DFT results

With PBE, we obtain for RuVSe (F-43m) a calculated VBM–CBM gap of 0.00 eV. With r²SCAN+U, we obtain for Sr4MnO5 (No. 160) a theoretical density of 4.97 g/cc and an energy above the convex hull of competing phases of 73 meV per atom. Calculations on ScTiFe4 (No. 164) with PBE yield an E_f of -0.27 eV per atom. With r²SCAN+U, we obtain for Bi2MnFeO6 (No. 1) an E_f of -1.59 eV per atom. Calculations on Rb2AgCuF6 (No. 127) with r²SCAN+rVV10 yield a theoretical density of 5.00 g/cc, an energy above the convex hull of competing phases of 24 meV per atom, an atomization energy per atom of 3.70 eV per atom and a DOS(EF) of 0.23 per eV per atom. Calculations on Ca2ZnGe3 (No. 191) with r²SCAN yield an E_f of -0.52 eV per atom. With HSE06, we obtain for K2NaBP2 (No. 12) a calculated VBM–CBM gap of 2.55 eV. With r²SCAN+rVV10, we obtain for BeGa2SiP4 (No. 121) an E_f of -0.47 eV per atom. As measured, V3As2 (P4/m) has a volume of 14.78 Å³/atom (diffraction). With PBE, we obtain for V3As2 (No. 83) a V/N of 14.6 Å^3/atom. Calculations on KOH·2H2O (P4mm) with r²SCAN+rVV10 yield a r2SCAN product of volumetric thermal expansion coefficient and isothermal bulk modulus at room temperature of 3.05 MPa/K. Calculations on YCu2Be3 (No. 191) with r²SCAN yield a bulk modulus B0 of 113 GPa. Calculations on Ca2EuPt3P3 (P-62m) with r²SCAN+rVV10 yield an E_f of -1.27 eV per atom. Measurements on NaMnF3 (Pnma) find a density of 3.508 g/cm³ (X-ray density). Calculations on NaMnF3 (No. 62) with r²SCAN+U yield a theoretical density of 3.55 g/cc and an energy above the convex hull of competing phases of -8 meV per atom. Calculations on Li3SbS4 (No. 218) with r²SCAN yield a V/N of 21.5 Å^3/atom. With PBE, we obtain for Zr2VOs3 (No. 194) a theoretical density of 13.27 g/cc, an energy above the convex hull of competing phases of 6 meV per atom, an atomization energy per atom of 7.61 eV per atom and a DOS(EF) of 0.94 per eV per atom. Calculations on MnAu4 (Pnma) with PBE yield a V/N of 17.4 Å^3/atom.